Ba<sub>12</sub>Au<sub>6</sub>N in R-3 | DFT (r2SCAN) | volume: 41.1 Å^3/atom
CrZrTi<sub>2</sub>S<sub>6</sub> in R3 | DFT (r2SCAN) | volume: 18.8 Å^3/atom
C12H30IN6NaO6 in R-3 | r2SCAN+rVV10 | volume: 8.6 Å^3/atom
CuCo<sub>2</sub>Br<sub>6</sub> in C2/c | r2SCAN+U+rVV10 | volume: 27.8 Å^3/atom
Gd<sub>3</sub>YAl<sub>4</sub>O<sub>12</sub> in Pm | DFT (r2SCAN) | volume: 10.3 Å^3/atom
Rh2ZnSn4 in R-3m | DFT (r2SCAN) | volume: 20.8 Å^3/atom
C<sub>18</sub>H<sub>12</sub>N<sub>2</sub>O<sub>6</sub> in P-1 | r2SCAN+rVV10 | volume: 9.7 Å^3/atom
Mg<sub>6</sub>FeVO<sub>8</sub> in Cmmm | r2SCAN+U | volume: 9.6 Å^3/atom
Na<sub>4</sub>LiCe<sub>3</sub>O<sub>8</sub> in R-3m | r2SCAN+U | volume: 14.3 Å^3/atom
CmBrCl<sub>2</sub> in Pm | r2SCAN+rVV10 | volume: 26.0 Å^3/atom
ScZrCu in I4mm | DFT (r2SCAN) | volume: 19.3 Å^3/atom
RuIBr2 in Amm2 | r2SCAN+rVV10 | volume: 29.1 Å^3/atom
C<sub>14</sub>H<sub>8</sub>Cl<sub>2</sub>N<sub>2</sub>O<sub>2</sub> in P2<sub>1</sub>/c | r2SCAN+rVV10 | volume: 11.1 Å^3/atom
Ra<sub>2</sub>Al<sub>2</sub>O<sub>5</sub> in Ima2 | DFT (r2SCAN) | volume: 14.6 Å^3/atom
HoAl<sub>3</sub> in R-3m | DFT (r2SCAN) | volume: 19.0 Å^3/atom; vs experiment: volume = 18.98 Å³/atom (diffraction)
Ag<sub>3</sub>CuF<sub>7</sub> in Cm | DFT (r2SCAN) | volume: 13.5 Å^3/atom
MnNiPdAu in I-4m2 | DFT (r2SCAN) | volume: 14.4 Å^3/atom
Ag5Br2Cl5 in P-1 | r2SCAN+rVV10 | volume: 22.5 Å^3/atom
Ga<sub>6</sub>Al in P4/mmm | DFT (r2SCAN) | volume: 18.1 Å^3/atom
YSn2 in Cmmm | DFT (r2SCAN) | volume: 26.4 Å^3/atom
Sr<sub>2</sub>NbMoO<sub>6</sub> in Fm-3m | r2SCAN+U | volume: 13.2 Å^3/atom
HfTi<sub>2</sub> in Cmcm | DFT (r2SCAN) | volume: 19.0 Å^3/atom
Tl<sub>3</sub>LaPu<sub>2</sub>Te<sub>6</sub> in C2/m | r2SCAN+rVV10 | volume: 36.1 Å^3/atom
ZrTi<sub>2</sub>Ni<sub>2</sub>Pd<sub>2</sub>As<sub>4</sub> in Pm | DFT (r2SCAN) | volume: 16.2 Å^3/atom
LaNi<sub>4</sub>Ga in Cmmm | DFT (r2SCAN) | volume: 14.6 Å^3/atom
Mo2Ga5 in P4/mbm | DFT (r2SCAN) | volume: 15.8 Å^3/atom
YCrPt6 in P4/mmm | DFT (r2SCAN) | volume: 16.1 Å^3/atom
NdRuSi in P4/nmm | DFT (r2SCAN) | volume: 20.6 Å^3/atom; vs experiment: volume = 19.98 Å³/atom (diffraction)
W<sub>2</sub>Cr in I4/mmm | DFT (r2SCAN) | volume: 14.5 Å^3/atom
La2YNi9 in R-3m | DFT (r2SCAN) | volume: 14.7 Å^3/atom
FrK2Yb(PO4)2 in P-3m1 | DFT (r2SCAN) | volume: 15.8 Å^3/atom
Sc<sub>6</sub>BiAs<sub>2</sub>Se<sub>3</sub> in C2/m | DFT (r2SCAN) | volume: 21.6 Å^3/atom